DFT results

Compound  Symmetry  System  Method  Remark  Result  measured
orthorhombic Cu2InPd3  #65  -  r²SCAN  -  σ_abs/V for a small spherical nanoparticle in water at λ = 400–700 nm 21 μm²/μm³; σ_abs/V for a small spherical nanoparticle in water at λ = 700–1350 nm 5.4 μm²/μm³  -
tetragonal ordered Cd0.5Zn0.5Te  #115  -  r²SCAN shifted to the HSE06 gap + spin-orbit coupling  -  long-wavelength limit of the optical refractive index n_∞ 2.72; high-frequency dielectric constant ε_∞ 7.38; refractive index at 589 nm 3.03; double refraction at long wavelengths 0.011; birefringence (λ = 589 nm) 0.028; photon energy at which the direct absorption coefficient reaches 1 μm⁻¹ 1.66 eV  -
C14H10Cl4Fe2N8  P21/c  -  r²SCAN+rVV10  -  compression modulus 21 GPa  -
orthorhombic AlVO4 (aluminum orthovanadate)  #20  -  r²SCAN  -  ΔE(VB1–VB2) 0.00 eV  -
orthorhombic Si (elemental silicon)  #63  -  r²SCAN  -  atomic volume 23 Å³ per atom  Si (Fd-3m): volume 20.02 Å³/atom (298 K, diffraction)
monoclinic IrRh5V6  #12  -  r²SCAN  -  stiffness matrix element C11 385 GPa; stiffness matrix element C12 194 GPa; stiffness matrix element C13 159 GPa; stiffness matrix element C22 316 GPa; stiffness matrix element C23 175 GPa; stiffness matrix element C33 406 GPa  -
monoclinic BaO8OsSr2  #10  -  r²SCAN  -  electron m* at 3° relative to the a axis 0.70 mₑ; electron effective mass along the b axis 2.1 mₑ; m_e* (3° from c*) 2.2 mₑ  -
tetragonal Ba3In4Y  #123  -  r²SCAN  -  log-log slope of magnetic moment versus volume 5.51; bulk modulus under hydrostatic loading 30.7 GPa  -
CeYO2Se  Cm  -  r²SCAN shifted to the HSE06 gap  -  long-wavelength limit of the optical refractive index n_∞ 2.06; high-frequency dielectric constant ε_∞ 4.23; refractive index at 589 nm 2.10; double refraction at long wavelengths 0.089; birefringence (λ = 589 nm) 0.098; Abbe number 31  -
monoclinic C2CoNd  #9  -  r²SCAN  -  average Bader volume of Nd 17.3 Å³; average Bader volume of Co 12.8 Å³; average Bader volume of C 10.8 Å³  -
cubic Ba4CaNb3O12  #229  -  r²SCAN  -  plasma energy 1.74 eV; root-mean-square Fermi velocity 2.61 ×10⁵ m/s; ρ_0λ product 43.8 ×10⁻¹⁶ Ω m²; transport spin polarisation 81 %  -
trigonal ClGd2H2I3  #156  -  r²SCAN+rVV10  -  average Bader volume of Gd 16.5 Å³; average Bader volume of H 8.1 Å³; average Bader volume of I 40.8 Å³; average Bader volume of Cl 30.3 Å³  -
cubic Cd4F12Li3Rb  #204  -  HSE  -  calculated smallest direct gap 5.72 eV; calculated fundamental gap including spin–orbit effects 5.62 eV  -
Y2Au2Bi  P4/mbm  -  r²SCAN+rVV10  -  atomic volume 24 Å³ per atom  -
rhombohedral Hf2MnV3  #166  -  r²SCAN  -  bare conduction-electron plasma energy E_p 3.04 eV; unscreened plasma energy (minimum over polarisation directions) 2.98 eV; lowest plasmon excitation energy 8.96 eV; Q_LSP (−ε′/ε″) at 633 nm 0.14; solar absorptivity of the opaque material 39 %; luminous transmittance T_lum for a 10 nm thin film 17 %  -
trigonal CsIO6Pt  #149  -  r²SCAN  -  V_zz(Cs) -16.8 ×10²¹ V/m²; EFG asymmetry parameter η at the Cs site 0.00; absolute value of the nuclear quadrupole coupling constant of cesium 1.40 MHz; highest pure quadrupole resonance frequency of cesium 0.299 MHz; V_zz(I) 8.16 ×10²¹ V/m²; EFG asymmetry parameter η at the I site 0.00  -
monoclinic KPd2Sb2  #12  -  r²SCAN+rVV10  -  interband ε_2 at 3 eV 6.4; interband ε_2 at 5 eV 6.0  -
CaScO(AsO4)  C2/c  -  r²SCAN  -  absolute value of the nuclear quadrupole coupling constant of scandium 61.8 MHz; highest pure quadrupole resonance frequency of scandium 13.2 MHz; V_zz(As) 1.84 ×10²¹ V/m²; EFG asymmetry parameter η at the As site 0.81; absolute value of the nuclear quadrupole coupling constant of arsenic 13.8 MHz; highest pure quadrupole resonance frequency of arsenic 7.61 MHz  -
tetragonal CoMnSi2  #123  -  r²SCAN  -  atomic volume 10 Å³ per atom  -
orthorhombic LaNPRu2  #63  recoil-free γ-ray resonance absorption by ruthenium-99  r²SCAN  -  Ru isomer shift relative to Ru metal -0.40 mm/s; Ru quadrupole coupling constant 0.42 mm/s; V_zz(Ru) 5.45 ×10²¹ V/m²; EFG asymmetry parameter η at the Ru site 0.71  -
hexagonal AlFe3Nb2  #194  -  r²SCAN  metallic, and in good metals electrons carry most of the heat  bulk modulus divided by modulus of rigidity 1.82; compressional wave velocity 6.12 km s⁻¹; shear-wave speed c_s 3.44 km s⁻¹; average sound speed v_avg 3.83 km s⁻¹; T_D 475 K; theoretical minimum κ_L 1.3 W/(m·K)  -
orthorhombic Pt2Si3Ti3  #63  -  r²SCAN  -  N(E_F) including spin-orbit coupling 0.56 per eV per atom; SOC-corrected cohesive energy 5.70 eV/atom  -
La2Cu2O2TeSe  P4mm  -  GW (G₀W₀@r²SCAN)  -  Z(VBM) 0.75; QP weight at the CBM 0.79  -
orthorhombic Al3Ni5Si2  #63  -  r²SCAN  -  D(E_F) 0.33 per eV per atom  -